Calculated properties

CuNbO3 [R-3c]; WC; calculated band gap: 0.36 eV; vs experiment: CuNbO3 (monoclinic, C2/m): band gap = 2.0 eV
ordered Al0.75Ga0.25P [Cm], +3.6% uniaxial strain along [010]; HSE06@PBE; calculated band gap: 1.97 eV
barium magnesium chloride Ba2MgCl6 [P-3m1]; BLYP+D3(BJ); calculated band gap: 3.78 eV
tantalum niobium nitride TaNb2N3 [P-3m1]; TPSS; calculated band gap: 0.00 eV
lutetium silver vanadium oxide LuAgV4O12 [P-1], -0.5% biaxial strain in the (001) plane; PBEsol; calculated band gap: 1.41 eV
delafossite PtCoO2, +1% uniaxial strain along [0001]; PBE; calculated band gap: 0.00 eV; vs experiment: unstrained PtCoO2 (delafossite 3R, R-3m): band gap = 0 eV (metallic, no gap)
Pb4C3Ge [P-4m2], +1% biaxial strain in the (001) plane; r²SCAN+D3(BJ); calculated band gap: 0.00 eV
calcium indium silicide CaIn2Si2 [P4mm], +0.5% uniaxial strain along [001]; PBEsol; calculated band gap: 0.00 eV
intermetallic TiCoAg2Al2 [Amm2]; PBEsol; calculated band gap: 0.00 eV
Te2SnO6 [P21/c]; PBEsol; calculated band gap: 3.81 eV
B2 CoHf [Pm-3m]; SCAN; calculated band gap: 0.00 eV
ordered In0.5Ga0.25Al0.25N [P3m1]; HSE06@PBE; calculated band gap: 1.51 eV
GeWO5 [I4mm], at 8 GPa; GLLB-SC; calculated band gap: 3.80 eV
Ga2PN [P-4m2], at 8 GPa; LDA; calculated band gap: 0.00 eV
Mg2AsI [R3m], +3% biaxial strain in the (0001) plane, other dimensions held; PBE+D3(BJ); calculated band gap: 0.73 eV
LiPt2Sn [P63/mmc]; SCAN; calculated band gap: 0.00 eV